At the PBE0 level, HfS2 (R-3m, rhombohedral) (ε_[0001] = +0.5%, uniaxial) shows a calculated minimum direct energy gap of 3.731 eV.

According to evGW0@PBEsol, ZnMgLi2Rb2Se4 (C222, orthorhombic) has a calculated minimum direct energy gap of 3.896 eV.

At the B3PW91 level, Cd6SeTe5 (P-4m2) (on the lattice of Hg6SeTe5) shows a calculated minimum direct energy gap of 1.740 eV.

At the mBJ level, Ga2Ag2SeSTe2 (C2, monoclinic) (+1% (001) biaxial strain) shows a calculated minimum direct energy gap of 1.446 eV.

According to GW (G₀W₀@r2SCAN), HfPbO3 (Ima2, orthorhombic) has a calculated minimum direct energy gap of 3.021 eV. Experiment gives HfPbO3 (perovskite, Pbam) a band gap of 3.4 eV (optical measurement).

According to GW (G₀W₀@HSE06), CdMgS2 (R3m, rhombohedral) (ε_[0001] = +1%, uniaxial) has a calculated minimum direct energy gap of 3.511 eV.

At the LDA level, HP-Bi2O3 (P31c, trigonal) shows a calculated minimum direct energy gap of 1.614 eV. Experiment gives Bi2O3 (β, tetragonal, P-421c) a band gap of 2.58 eV.

According to QSGW, KTaO3 (Pm-3m) (+2.4% uniaxial strain along [001]) has a calculated minimum direct energy gap of 5.234 eV. Measurements on unstrained KTaO3 (Pm-3m) find a smallest direct gap of 4.35 eV (single crystal, spectroscopic ellipsometry).

According to PBE0+SOC, In7P6Sb (R3m, rhombohedral) (sheared by +3% between the [1-100] and [11-20] axes) has a calculated minimum direct energy gap of 0.395 eV, a strain-induced change in total energy of 3.007 meV atom⁻¹ and a tangential stress of 1.183 GPa.

According to HISS, Au2CsPSe4 (I222, orthorhombic) (at a pressure of 1.5 GPa) has a calculated minimum direct energy gap of 2.393 eV.

At the DD-r2SCANH level, SnCs2H6 (Fm-3m, cubic) shows a calculated minimum direct energy gap of 4.489 eV.

According to TPSSh, AgKTe (P4/nmm, tetragonal) has a calculated minimum direct energy gap of 1.484 eV.

At the B1WC level, SnSi3 (R3m, rhombohedral) (biaxially strained by +1.6% in the (0001) plane, cell otherwise fixed) shows a calculated minimum direct energy gap of 0.952 eV.

According to PBEsol, B2NP (P-4m2, tetragonal) (at a pressure of 2 GPa) has a calculated minimum direct energy gap of 0.264 eV.

According to optB88-vdW, Zn3BeSe3Te (R3m, rhombohedral) has a calculated minimum direct energy gap of 0.785 eV.

According to RS-DDH, InB3N4 (P-43m, cubic) has a calculated minimum direct energy gap of 4.825 eV.

At the r²SCAN level, AlGaB2N4 (R3m, rhombohedral) (at a pressure of 10 GPa) shows a calculated minimum direct energy gap of 4.236 eV.

According to HSE06, ZnSnO3 (R-3) (on the lattice of ZnTiO3) has a calculated minimum direct energy gap of 3.924 eV. In experiments on unstrained ZnSnO3 (R-3), the band gap is 3.7 eV (powder, optical absorption).

At the HSEsol level, IrPTe (Pmn21, orthorhombic) shows a calculated minimum direct energy gap of 1.816 eV.

At the CAM-B3LYP level, TiAg2BeSe4 (I-4, tetragonal) (at a pressure of 3 GPa) shows a calculated minimum direct energy gap of 5.130 eV.

According to HSE06, Al2Se2Te (I41md, tetragonal) has a calculated minimum direct energy gap of 3.479 eV and a hole effective mass mh* harmonically averaged over directions of 1.527 m₀.

At the HSE06 level, YScV2O8 (I-4) shows a calculated minimum direct energy gap of 4.143 eV.

According to PBEsol, BaB2HfO6 (R-3) (-1% uniaxial strain along [11-20]) has a calculated minimum direct energy gap of 4.898 eV.

At the PBE0 level, KRb2CsF4 (Imm2, orthorhombic) (constrained to the CsRb2AgF4 lattice) shows a calculated minimum direct energy gap of 7.532 eV.

At the rVV10 level, AuSbS2 (Pm, monoclinic) (remark: doubtful: it relaxed to a cell whose proportions differ from the given one's by over 8%) shows a calculated minimum direct energy gap of 0.491 eV.

According to HSE12s, TaPO5 (P4/nmm, tetragonal) has a calculated minimum direct energy gap of 6.171 eV.

According to HSE06, ScInN2 (R-3m) (+1.5% biaxial strain in the (0001) plane, other dimensions held) has a calculated minimum direct energy gap of 2.512 eV.

At the HSE06 level, In2ScN3 (P3m1, trigonal) shows a calculated minimum direct energy gap of 1.649 eV.

At the HSE06 level, Rb2K2CsF5 (C2/m, monoclinic) (ε_[001] = -3%, uniaxial) shows a calculated minimum direct energy gap of 7.808 eV.

According to HISS, epsilon-MoO3 (+4.5% (001) biaxial strain) has a calculated minimum direct energy gap of 5.294 eV. In experiments on MoO3 (orthorhombic alpha-MoO3, Pnma), the smallest direct gap is 3.2 eV (nanostructure, diffuse reflectance spectroscopy).

At the M05 level, MgGeP2 (P-4m2, tetragonal) shows a calculated minimum direct energy gap of 1.862 eV. Experimentally, MgGeP2 (sphalerite, F-43m) has a band gap of 2.0 eV.

According to HSE06, shirokshinite (Mg2NaKSi4O10F2) (ε_[100] = -4.5%, uniaxial) has a calculated minimum direct energy gap of 7.260 eV.